Computed values

At the rVV10 level, monoclinic Ca2CdIBr5 (Cm, #8) shows a cell volume per atom of 33 Å3/atom.
At the PET-OMat-S (machine-learned potential) level, tetragonal Mg3BN3 (P4/mmm, #123) ([110] axis strained uniaxially by +2.4%) shows a cell volume per atom of 11 Å3/atom. Measurements on unstrained Mg3BN3 (P63/mmc) find a volume of 12.46 Å³/atom (diffraction).